| formula | space group | system | functional | remark | result | lab value |
|---|---|---|---|---|---|---|
| SrMgO2 | P4/mmm | - | AM05 | - | volume 13.9 A^3/atom | - |
| Sc2N | P-3m1 | - | PBEsol | - | bulk elastic modulus 101 GPa | - |
| HfFeIrGa | F-43m | - | revTPSS | - | DOS near EF (about ±0.2 eV) 0.116 states/eV per atom | - |
| Pb2Sb2O4BrCl | Amm2 | -1.6% uniaxial strain along [001] | sX-LDA | - | calculated electronic band gap 2.46 eV | - |
| Na2LaBiSe2S2 | P2/m | - | PBEsol | - | hole effective mass (harmonic mean over directions) 0.487 mₑ; GH 22.68 GPa; Young's modulus E in the Hill approximation 56.96 GPa; largest normal-mode wavenumber at the simulation cell's Brillouin-zone center 227.3 cm-1; mixing energy relative to Na2LaBiS4 and Na2LaBiSe4 in the P2/m structure 20.63 meV per atom; Voigt-Reuss-Hill Poisson ratio ν_VRH 0.256 | - |
| Sr2ZrTiN4 | P4mm | - | SevenNet-l3i5 (machine-learned potential) | - | heat of formation -1.36 eV/atom | - |
| Rh4NiIrAl6 | I4/mmm | - | HSE06 | without LO-TO splitting | highest phonon wavenumber at q = 0 (without LO–TO splitting) 396 cm-1 | - |
| HfPtAg2 | I4/mmm | - | r²SCAN | - | (ρλ)_ab 13.69 10⁻¹⁶ Ω m²; product of resistivity and electron mean free path along the c direction 64.69 10⁻¹⁶ Ω m² | - |
| AgLiCdO2 | C2/m | - | r²SCAN | - | electron effective mass m* 0.16 mₑ | - |
| HfTi2 | P-6m2 | - | LDA | - | DOS near EF (about ±0.2 eV) 1.160 states/eV per atom; mean magnitude of the group velocity on the Fermi surface 2.373 10⁵ m/s | - |
| InAlSe3 | C2/m | under 6 GPa pressure | r2SCAN+D3(BJ) | without LO-TO splitting | highest phonon wavenumber at q = 0 (without LO–TO splitting) 419 cm-1 | - |
| CaAg2SiSe4 | I222 | - | MACE-MPA-0 (machine-learned potential) | doubtful: it relaxed to a cell whose proportions differ from the given one's by over 8% | heat of formation -0.70 eV/atom | - |
| wurtzite zinc telluride | P63mc | - | PBEsol | - | κl,avg (300 K) 17.54 W m-1 K-1; lattice contribution to the thermal conductivity normal to the c axis at 300 K 17.37 W m-1 K-1; lattice thermal conductivity κL along c at 300 K 17.88 W m-1 K-1; directionally averaged lattice thermal conductivity at 300 K without isotope scattering 18.18 W m-1 K-1 | ZnTe (F-43m): thermal conductivity = 0.18 W/(cm K) (300 K, lattice part), thermal conductivity = 18 W/(m K) (300 K) |
| Sc2PN | P4/mmm | under 3 GPa pressure | r²SCAN | - | DOS near EF (about ±0.2 eV) 0.060 states/eV per atom | - |
| RhSn | P63/mmc | - | r²SCAN | - | lowest zone-center optical phonon frequency (negative if imaginary) 142.2 cm-1 | - |
| MgCu2Se2 | R-3m | - | PET-OMAD-S (machine-learned potential) | - | GH 29.27 GPa; Young's modulus E in the Hill approximation 77.35 GPa; second-order elastic constant C11 110.6 GPa; second-order elastic constant C12 49.67 GPa; second-order elastic constant C13 43.27 GPa; second-order elastic constant C33 161.4 GPa | - |